## LiAlS2 in I-42d
PET-OMat-S+D3(BJ) (machine-learned potential) results
shear modulus (VRH average): 23.85 GPa
isotropic Young's modulus in the Voigt–Reuss–Hill (VRH) scheme: 61.99 GPa
elastic stiffness constant C11: 73.68 GPa
elastic stiffness constant C12: 34.85 GPa
elastic stiffness constant C13: 44.80 GPa
elastic stiffness constant C33: 68.64 GPa

## Sc2SbBi in P63/mmc, +1.5% biaxial strain in the (0001) plane
DFT (PBEsol) results
computed band gap: 0.0 eV

## CoNi2 in I4/mmm, +1% biaxial strain in the (001) plane
r2SCAN+SOC results
density of states N(E) averaged over approximately E_F ± 0.2 eV: 0.852 states/eV per atom
highest spin magnetic moment among all atomic sites: 1.944 μB
magnitude of the largest atomic orbital magnetic moment: 0.085 μB

## tetragonal Au4Cu2Ga in I4/mmm, #139
DFT (PBEsol) results
volume: 16 Å³/atom

## monoclinic Sr2As2O2Te3 in C2/m, #12
HISS results
volume: 25 Å³/atom

## ScTiCu4ZnAl in P4/mmm
DFT (r2SCAN) results
density of states N(E) averaged over approximately E_F ± 0.2 eV: 0.350 states/eV per atom

## monoclinic Ti2MoGeSi5 in C2, #5
optB88-vdW results
density of states N(E) averaged over approximately E_F ± 0.2 eV: 0.309 states/eV per atom

## cubic Ba2GaBiO6 in Fm-3m, #225
vdW-DF2 results
formation energy per atom: -2.2 eV per atom

## monoclinic Pb3CdSe4 in C2/m, #12, -0.75% (010) biaxial strain
DFT (r2SCAN) results
remark: without LO-TO splitting
maximum zone-center phonon frequency (no LO-TO splitting): 154 cm^-1

## tetragonal rutile SnO2
ωB97X results
computed minimum vertical band gap: 7.823 eV
measured: band gap = 3.8 eV (rutile, powder, UV-vis-NIR diffuse reflectance)

## trigonal LiSrZnF6 in P312, #149, -0.75% (0001) biaxial strain
DFT (r2SCAN) results
volume: 13 Å³/atom

## monoclinic In2ZnHfN4 in Pm, #6
RPA@r2SCAN results
formation energy per atom: -0.5 eV per atom